formula	space group	method	remark	computed Eg [eV]	experimental value
CdZnAsI	Pna21	r²SCANh	-	2.0	-
LiNb7O12	P21/c	HSE	-	0.6	-
In4TiO4	I-4	HSE	-	0.0	-
Tl23Hg(P2O7)6	P1	HSE	-	2.6	-
TeO2F2	P21/c	r²SCAN+D4	-	2.9	-
CaNdAlTiO6	Pc	HSE	4f levels left out	4.9	-
Rb3DySc2O6	P63/mcm	HSE	4f levels left out	5.1	-
corundum-type Ti2O3	R-3c	HSEsol	-	1.4	band gap = 0.1 eV (α, approximate value)
Cu3VSe4	Fmm2	HSE	-	1.4	-
Ac3AlO6	Cmc21	DD-r²SCANH with spin-orbit coupling	-	6.2	-
Pb4Nb3Se6	P31m	r²SCAN+rVV10	-	0.0	-
rhombohedral perovskite HgTiO3	R-3c	r²SCAN+U	-	1.8	-
AgZn4S4Cl	P213	HSE	-	2.6	-
Zn5GeF12	C2/m	HSE	-	4.7	-
Sr12GeAs3N4	Im-3	r²SCAN	-	0.0	-
CdAl2S4	R3m	r²SCAN+rVV10	-	1.6	CdAl2S4 (tetragonal, I-4): band gap = 4.2 eV (approximate)
BaSe3S4	P-1	HSE	-	2.0	-
Sr4La12Ni16Sn29Sb3	Cmm2	GGA-PBEsol	-	0.0	-
ZnGeF6	R-3	r²SCAN+rVV10	-	5.5	-
Cd2P3Cl	C2/c	HSE	-	1.9	band gap = 1.87 eV (powder)
YBiMgSiO6	Pc	r²SCAN	-	3.6	-
ordered InAs0.75P0.25	P-43m	r²SCAN	-	0.3	-
Rh2HfGe	I4/mmm	r²SCAN	-	0.0	-
Cs2Ba4Sc20Hf2Ge6N17	I4/mmm	r²SCAN	-	0.0	-
2H-MoSeS	P63mc	HSE	-	1.4	MoSeS (P3m1): optical gap = 1.78 eV (film, 1 layer, 0 K, photoluminescence of the neutral exciton)
MgPH	C2	HSE	-	2.9	-
Sr13Nd3Al8Ta8O48	F-43m	r²SCAN	4f levels left out	0.0	-
CaLaAsTe	R3m	HSE	-	1.3	-
Zr25Pd3Ge12	P-31m	r²SCAN	-	0.0	-
Zn16Ge15BiSb31Se	P1	HSEsol	-	0.6	-
BaBe2As2	P-3m1	HSE	-	0.6	-
LiAgZn4Al2O8	Pm	HSE	-	2.6	-